Simulation summary

compound & space group & case & measured & functional & remark & result \\
\hline
SF7B & I23 & element: S & - & the Bethe-Salpeter equation for an X-ray absorption spectrum (on r²SCAN's bands) & - & Bethe–Salpeter S 1s photoabsorption cross section at the lowest-energy peak 1.47 Mb \\
EuTa2WS6 & Amm2 & - & - & r²SCAN & the magnetic order is undecided & maximum local moment m_max 6.80 μB; E(lowest non-FM order) − E(FM) 0.0 meV per magnetic atom \\
stibiotantalite (TaSbO4) & - & - & band gap 3.7 eV (powder, diffuse reflectance) & HSE06 & - & computed band-gap energy 4.16 eV \\
Ca2SeS & R-3m & temperature: 300 & - & r²SCAN & - & phonon thermal conductivity κph in the direction where it is highest, from the Boltzmann equation with r2SCAN at 300 K 9.98 W/m·K; isotopically pure average lattice thermal conductivity at 300 K (r2SCAN, BTE) 10.44 W/m·K; 4-phonon to total scattering rate ratio for heat-carrying modes (phonon BTE, r2SCAN, 300 K) 11.2 %; phonon mean free path at 50% cumulative lattice thermal conductivity at 300 K (BTE, r2SCAN) 27.1 nm; κ_lat along the a axis at 300 K from the phonon Boltzmann equation in r2SCAN 9.98 W/m·K; component of the lattice thermal conductivity tensor along b at 300 K (DFT-r2SCAN, BTE) 9.98 W/m·K \\
Zn2Ag9Si2 & I-43m & - & - & r²SCAN & - & enthalpy of formation 0.09 eV/atom \\
TiZnCu2Te4 & P31 & temperature: 900, bands: hse06, carriers: holes, doping: 19 & - & AMSET without the carriers' screening of phonons (r²SCAN's bands fitted to HSE06's, with spin-orbit coupling) & - & AMSET-predicted Seebeck coefficient α at nh = 10¹⁹ cm⁻³ and T = 900 K 470 μV K⁻¹; AMSET power factor S²σ at optimal hole doping at 900 K 12.6 μW/(cm K²); maximum p-type power factor along the best axis at 900 K from AMSET 15.2 μW/(cm K²); ratio of the maximum p-type power factor along the best axis to the worst-axis power factor at the same carrier concentration (AMSET, 900 K) 2.0; peak p-type ZT at 900 K with an assumed lattice thermal conductivity 0.85 \\
BiRe4S8Br2 & P-1 & - & - & vdW-DF-cx & - & average volume per atom 21.9 Å^3/atom \\
AlZr3 & Pm-3n & spin-orbit: if heavy & - & linear response in r²SCAN & - & r2SCAN electron-phonon coupling constant λ including any spin-orbit correction 0.73 \\
Nb3ScO6 & P6322 & - & - & HSE06 & - & low-frequency dielectric constant 14.2 \\
Al2BiS4 & P4/nnc & - & - & Meep, on r²SCAN with the gap of HSE06 & - & WGP extinction ratio at 248 nm 29.0 dB; pass-axis transmittance of the wire grid at 248 nm 44 % \\
Sn4TeSe3 & Pm & temperature: 900, bands: hse06, carriers: electrons, doping: 19 & - & AMSET without the carriers' screening of phonons (r²SCAN's bands fitted to HSE06's, with spin-orbit coupling) & - & n-type Seebeck coefficient S (10¹⁹ cm⁻³, 900 K, AMSET) -430 μV K⁻¹; maximum n-type power factor at 900 K (AMSET) 51.3 μW/(cm K²); maximum n-type power factor along the best axis at 900 K (AMSET) 96.2 μW/(cm K²); n-type power factor anisotropy at 900 K (AMSET, best-axis peak over worst-axis value at the same doping) 4.2; peak n-type ZT at 900 K with an assumed lattice thermal conductivity 1.69 \\
PbKO3 & Pm-3m & - & - & r²SCAN+rVV10 & - & volumetric mass density 6.37 g cm⁻³; decomposition energy ΔEd (compound minus competing phases) 293 meV per atom; cohesive energy per atom 3.46 eV/atom; electronic density of states at the Fermi level N(EF) 0.57 per eV per atom \\